Computed values

MoP2 in Cmc21, Cr substituting for Mo, 1 in 12 by hybrid DFT (HSE06) => substitution energy 1.59 eV
MgSn<sub>2</sub>As<sub>2</sub>, (11-20)-oriented film, ~8 Å thick, indexed on the ordered crystal's axes, outermost Sn replaced by Pb by DFT-PBEsol => ionization potential 4.47 eV
iron phosphate (FePO<sub>4</sub>) in C222<sub>1</sub>, cobalt replacing iron, sublattice concentration 1/4 by PBEsol+U (remark: not the ground state) => net spin moment of the cell 19 μB, largest spin moment on one atom 3.757 μB
CoNi<sub>2</sub>Zn(100) slab in I4/mmm, 7.1 Å slab by PBEsol+DMFT => largest lasting moment of a d shell in the paramagnet 1.743 μB, largest instantaneous moment of a d shell 1.893 μB
neptunium disilicide (NpSi<sub>2</sub>) in C2/c, niobium replacing neptunium, sublattice concentration 1/8 by DFT (LDA) => density of states within about 0.4 eV of the Fermi level 1.697 states/eV per atom, spin polarisation near the Fermi level 9.49 %, net spin moment of the cell 3.769 μB, largest spin moment on one atom 3.241 μB
HfAuAl in P-6m2, neutral Al-on-Au antisite, 36-atom cell by DFT-PBEsol => density of states within about 0.4 eV of the Fermi level 0.480 states/eV per atom
Ti2Ni2Sn in P42/mnm, (100) surface, 10.1 Å film by DFT-PBEsol => calculated band gap 0.00 eV
Au<sub>2</sub>Ag<sub>3</sub> in R-3m by DFT-PBEsol => calculated band gap 0.00 eV
LaPt4In in F-43m by DFT (r2SCAN) => lattice constant a 7.698 Å, density 15.05 g/cm³, mean distance to the nearest neighbour 2.867 Å, mean distance from La to its 16 nearest neighbours 3.228 Å
InTeS(010) slab in P2<sub>1</sub>/c, 10.4 Å slab by DFT (r2SCAN) => mean distance to the nearest neighbour 2.609 Å, distance between the film's outermost nuclei 8.629 Å, shortest distance between two atoms 2.464 Å
CrB-type yttrium monosilicide, zirconium replacing yttrium, sublattice concentration 1/16 by DFT-PBEsol => substitution energy 0.16 eV
La<sub>2</sub>Au<sub>3</sub>AgSi<sub>4</sub> in P-4m2, neutral silver-on-gold antisite defect (5-fold site), 30-atom supercell, referenced to the pure elements by MACE-MPA-0 (machine-learned potential) => formation energy 0.86 eV
Ni<sub>2</sub>HfGe<sub>2</sub> in I4/mmm by DFT (r2SCAN) => density of states within about 0.2 eV of the Fermi level 0.529 states/eV per atom
Co<sub>6</sub>Al<sub>5</sub>CdSi<sub>3</sub> in P31m, pair in the far arrangement by BLYP (remark: doubtful: it includes the strain energy of another functional's geometry) => interaction energy of the pair (negative for attraction) -0.009 eV
Hf5N4 in R-3m, (10-11) surface, 8.2 Å film by DFT (r2SCAN) => mean distance to the nearest neighbour 2.165 Å, distance between the film's outermost nuclei 7.978 Å, shortest distance between two atoms 2.011 Å
HfTe in P4/nmm, bismuth replacing hafnium, sublattice concentration 1/16 by r2SCAN+D3(BJ) => lattice constant a 3.720 Å, lattice constant c 7.361 Å, mean distance from the doped site to its 9 nearest neighbours 3.155 Å, change in volume per atom 3.375 %
BeZn2STe2 in P63mc by DFT-PBEsol (remark: without LO-TO splitting) => highest zone-center phonon 578 cm-1
PbVAsO<sub>6</sub>(11-20) slab in P312, 5.0 Å slab by DFT (LDA) => electron affinity 5.58 eV
L12 Pt3In in Pm-3m by AM05+SOC => density of states within about 0.4 eV of the Fermi level 0.711 states/eV per atom
Sc<sub>6</sub>BSe<sub>5</sub> in C2/m, bromine replacing selenium (site 3 of 3), sublattice concentration 1/15 by DFT (LDA) (remark: doubtful: it includes the strain energy of another functional's geometry) => substitution energy 0.75 eV
AlGaGe<sub>2</sub>O<sub>7</sub> in Cc by DFT (r2SCAN) => formation energy -2.22 eV/atom
Al<sub>2</sub>SbBi(110) slab in I-42d, 17.7 Å slab by DFT (r2SCAN) => electron affinity 3.96 eV
Fe<sub>5</sub>Al<sub>4</sub>Si in P4/mmm by DFT (r2SCAN) (remark: doubtful: it relaxed to a cell whose proportions differ from the given one's by over 8%) => elastic constant C13 53.56 GPa, elastic constant C33 134.0 GPa, elastic constant C44 138.0 GPa, largest spin moment on one atom 2.476 μB, Poisson's ratio (Hill average) 0.136, longitudinal speed of sound in a polycrystal 6.313 km/s
Ta<sub>11</sub>Ru in C2/m, neutral tantalum vacancy (site 4 of 5), 24-atom simulation cell by DFT (r2SCAN) => density of states within about 0.4 eV of the Fermi level 1.045 states/eV per atom
K<sub>2</sub>Pb<sub>2</sub>O<sub>3</sub> in I2<sub>1</sub>3, neutral oxygen interstitial, 28-atom supercell, referenced to the pure elements by SevenNet-0+D3(BJ) (machine-learned potential) => formation energy -0.45 eV
hafnium diselenide (HfSe<sub>2</sub>) in R-3m, freestanding sheet, N = 4 layers by HSE12 => calculated smallest direct gap 2.506 eV [measured: bulk HfSe2 (1T, P-3m1): smallest direct gap = 2.02 eV (reflectivity)]
silicon ditelluride (SiTe<sub>2</sub>) in P4<sub>1</sub>2<sub>1</sub>2 by revTPSS (remark: doubtful: it includes the strain energy of another functional's geometry) => formation energy 0.01 eV/atom
AuZn<sub>5</sub>(010) slab in P2<sub>1</sub>/m, 8.0 Å slab by DFT (r2SCAN) => density of states within about 0.2 eV of the Fermi level 0.259 states/eV per atom
SrMg5In2 in Immm by DFT (r2SCAN) => density of states within about 0.2 eV of the Fermi level 0.366 states/eV per atom
Sc5Pt4Sn in P4/mmm, (110) surface, 9.2 Å film by r2SCAN+rVV10+SOC => density of states within about 0.2 eV of the Fermi level 0.443 states/eV per atom
SnGeSe4 in P-42c by BEEF-vdW => hole mass (harmonic mean over directions) 0.424 m_e
Hf6BGe2 in P31m, Sc substituting for Hf (14-fold site), 1 in 18 by DFT (r2SCAN) => substitution energy 0.36 eV